Calculated properties

| formula | space group | case | theory | remark | result | expt. |
|---|---|---|---|---|---|---|
| In3Al3Sb2As4 | P3m1 | - | r²SCAN | without LO-TO splitting | maximum zone-center phonon frequency (no LO-TO splitting) 368 cm⁻¹ | - |
| ZrTiGe$_2$O$_8$ | Immm | under 5 GPa | GGA-PBEsol | - | frequency of the lowest Γ-point optical mode (negative values denote imaginary frequencies) 35.02 cm⁻¹ | - |
| PtSSe | R-3m | under +3.6% shear between [1-100] and [0001] | r²SCAN | - | calculated energy band gap 0.29 eV | - |
| InGaAl3P5 | Imm2 | - | GGA-PBEsol | - | static dielectric constant ε$_0$ 11.6 | - |
| TiV$_2$Ru | F-43m | - | HISS | - | atomic volume 13.5 A^3/atom | - |
| Ca$_3$In$_3$S$_3$I$_2$Cl | Cm | - | r²SCAN+rVV10 | doubtful | electron band mass 1.02 mₑ | - |
| CsRb$_3$Pd$_2$H$_8$ | P-4 | - | HSE | doubtful: it includes the strain energy of another functional's geometry | energy relative to the composition-weighted average of Cs$_2$PdH$_4$ and Rb$_2$PdH$_4$ in their P42/mnm forms 2.668 meV per atom | - |
| Cs$_2$La$_2$ZnCdS$_6$ | Amm2 | - | GGA-PBEsol | - | G$_H$ 10.76 GPa; VRH-averaged elastic modulus E 28.28 GPa; VRH Poisson's ratio 0.314; longitudinal sound velocity v$_l$ (polycrystalline) 3.040 km s⁻¹; aggregate shear-wave velocity V$_S$ 1.583 km s⁻¹ | - |
| elemental bismuth-IV | - | - | GGA-PBEsol | - | electronic density of states near the Fermi level (within about 0.4 eV) 0.543 states/eV per atom | - |
| Hg$_3$S$_2$Se | R3m | - | r²SCAN | - | atomic volume 27.2 A^3/atom | - |
| dimercury difluoride | I4/mmm | - | revM06 | - | calculated energy band gap 3.83 eV | - |
| SnPb$_2$O$_4$ | P1 | +3% biaxial strain parallel to (001) | r²SCAN+rVV10 | - | atomic volume 18.2 A^3/atom | - |
| SnGe | P6$_3$mc | - | r²SCAN+SOC | - | atomic volume 28.7 A^3/atom | - |
| NiZn$_3$ | I4/mmm | - | HISS | - | electronic density of states near the Fermi level (within about 0.2 eV) 0.185 states/eV per atom; average Fermi velocity 11.38 10⁵ m/s | - |
| SnAs$_2$Se$_2$Te$_2$ | R3m | - | r²SCAN+rVV10 | - | enthalpy of formation -0.08 eV atom⁻¹ | - |
| KRb2Cu3AsP | R3m | - | HSE | - | largest normal-mode wavenumber at the simulation cell's Brillouin-zone center 346.2 cm⁻¹; energy relative to the composition-weighted average of KRb$_2$Cu$_3$P$_2$ and KRb$_2$Cu$_3$As$_2$ in their R-3m forms 0.119 meV per atom | - |
| cubic cesium sodium iron chloride | - | - | B1WC | - | atomic volume 27.0 A^3/atom | volume = 27.64 Å³/atom (300 K, diffraction) |
| zinc selenogallate | P-42m | - | r²SCAN | - | enthalpy of formation -0.76 eV atom⁻¹ | - |
| InGa$_2$ | R-3m | - | RPA@r²SCAN | - | enthalpy of formation 0.14 eV atom⁻¹ | - |
| Ba5SSe4 | Immm | - | LDA | - | enthalpy of formation -2.25 eV atom⁻¹ | - |
| HfZrS$_4$ | P2/m | -3% strain applied along the [010] axis | HSE06+D3 | - | calculated energy band gap 1.49 eV | - |
| HfFe$_4$Au | F-43m | - | r²SCAN+rVV10 | - | enthalpy of formation -0.16 eV atom⁻¹ | - |
| Lu$_2$AlSi$_2$ | Immm | - | HSEsol | - | calculated energy band gap 0.00 eV | - |
| CdZnSnSe$_4$ | I-4 | - | SCAN+rVV10 | - | atomic volume 26.8 A^3/atom | - |